DFT results

r2SCAN run on NaRh2O4 (Fd-3m) (remark: the magnetic order is undecided) finished: total magnetic moment per atom = 0.00 μ_B/atom
LDA run on pilsenite (Bi4Te3) finished: atomic volume = 32.9 Å3/atom [measured: volume 34.22 Å³/atom (diffraction)]
r2SCAN+U run on PbMn2O6 (P-31m), (0001) surface finished: surface energy per unit area = 1.17 J/m²
HSE06 run on Cr8O21 (chromium oxide) (P-1) finished: site magnetic moment (max.) = 2.36 μ_B, J_s = 0.00 T, min(E_non-FM) − E_FM = -10 meV per magnetic atom
PBEsol+DMFT at 600 K run on Ga2VO4 (gallium vanadium oxide) (Imma) finished: magnetic-ion contribution to the states at the poorer edge of the DMFT gap (0 if there is no gap or a wide band sets it) = 0.00 %
r2SCAN run on La2NF (R-3m) finished: total magnetic moment per atom = 0.00 μ_B/atom
r2SCAN run on intermetallic ZrPtSn (P-62m) finished: crystallographic density D_x = 11.24 g/cm3, decomposition energy ΔE_d (compound minus competing phases) = 266 meV atom⁻¹, cohesive energy E_c = 5.74 eV per atom, DOS at the Fermi level = 0.24 per eV per atom
r2SCAN+rVV10 run on Bi8Se3 (bismuth selenide) (R-3m) finished: E_f = -0.19 eV per atom
r2SCAN+rVV10 run on As1 Nd1 O1 Zn1 (P4/nmm), (102)-oriented surface finished: surface energy per unit area = 0.91 J/m²
r2SCAN run on Zr2TaC2 (zirconium tantalum carbide) (C2/c) finished: E_f = -0.81 eV per atom
r2SCAN run on NaCl-type TlI finished: total magnetic moment per atom = 0.00 μ_B/atom
r2SCAN+rVV10 run on Cd1 Hg2 Se2 Te1 (Cmc21), (310)-oriented surface finished: surface energy per unit area = 0.29 J/m²